First-principles data

formula  space group  case  experiment  theory  remark  highest Γ-point phonon frequency [1/cm]
copper(I) gallium oxide (CuGaO<sub>2</sub>)  Pna2<sub>1</sub>  -1.5% biaxial strain in the (100) plane, other dimensions held  unstrained CuGaO2 (rhombohedral delafossite, R-3m): highest zone-centre phonon 729 cm⁻¹ (Raman spectroscopy)  PET-OMat-S (machine-learned potential)  without LO-TO splitting  667
ordered Al<sub>0.5</sub>In<sub>0.5</sub>CuO<sub>2</sub>  P-3m1  -1.6% biaxial strain in the (0001) plane  -  PBE+D3(BJ)  without LO-TO splitting  748
Al6WO12  R-3  -  -  PBEsol  without LO-TO splitting  880
Mg<sub>7</sub>La  P4/mmm  -1% biaxial strain in the (001) plane  -  SevenNet-l3i5 (machine-learned potential)  without LO-TO splitting  203
Sr<sub>2</sub>RuNbO<sub>6</sub>  P4/mmm  -  -  SevenNet-0 (machine-learned potential)  without LO-TO splitting  645
SiGe  P3m1  at 1 GPa  Si0.5Ge0.5 (diamond-type random alloy, Fd-3m): highest zone-centre phonon 490 cm⁻¹ (film, 300 K, Raman scattering)  Tersoff (force field)  without LO-TO splitting  523
CrRh<sub>3</sub>  Pm-3m  -  -  PBEsol  without LO-TO splitting  236
Al<sub>3</sub>As<sub>2</sub>Sb  I-4m2  +2% biaxial strain in the (001) plane  -  PBE  without LO-TO splitting  346
Fe<sub>4</sub>Co<sub>3</sub>Ni  Cmmm  -  -  MEAM (force field)  without LO-TO splitting  297
B2 LiMg  Pm-3m  at 1.5 GPa  -  MEAM (force field)  without LO-TO splitting  284
FeCo<sub>2</sub>Ni  P4/mmm  -  -  PET-OMat-S (machine-learned potential)  without LO-TO splitting  275
D022 titanium trialuminide  -  -2.4% uniaxial strain along [110], other dimensions held  -  PET-OMat-S (machine-learned potential)  without LO-TO splitting  380
ordered Hg<sub>0.5</sub>Zn<sub>0.5</sub>Te  P3m1  -  -  PET-OMat-S (machine-learned potential)  without LO-TO splitting  161
ordered Cd<sub>2</sub>NiSe<sub>1.5</sub>Te<sub>1.5</sub>  Pm  -  -  SevenNet-l3i5 (machine-learned potential)  without LO-TO splitting  218
SnGe3  P63mc  +1% biaxial strain in the (0001) plane, other dimensions held  -  GFN1-xTB (tight binding)  without LO-TO splitting  233
CoPt  Pm-3m  -  -  PBEsol  without LO-TO splitting  208
PtNi<sub>3</sub>  Pm-3m  on the lattice of MnNi3  -  PBEsol  without LO-TO splitting  319
red copper oxide (Cu<sub>2</sub>O)  Pn-3m  -1.2% biaxial strain in the (001) plane  unstrained Cu2O (Pn-3m): highest zone-centre phonon 79 meV, or 637 cm⁻¹ (Γ4- (Γ15-) mode)  AM05  without LO-TO splitting  666
cubic boron monophosphide  -  -3% uniaxial strain along [110], other dimensions held  unstrained BP (zinc blende, F-43m): highest zone-centre phonon 794 cm⁻¹ (300 K, Raman scattering)  GFN1-xTB (tight binding)  without LO-TO splitting  822
InBiOTe  P4/nmm  -  -  SevenNet-l3i5 (machine-learned potential)  without LO-TO splitting  362
zirconium(III) nitride (ZrN)  P6<sub>3</sub>/mmc  -0.8% biaxial strain in the (0001) plane  -  PBEsol  without LO-TO splitting  642
CuZnO<sub>2</sub>  P3m1  -  -  MACE-MPA-0 (machine-learned potential)  without LO-TO splitting  476
2H-WTe2  P63/mmc  -  -  optB88-vdW  without LO-TO splitting  232
t-tellurium  -  -  highest zone-centre phonon 144 cm⁻¹ (crystalline tellurium (helical chains), Raman spectroscopy)  LDA  without LO-TO splitting  126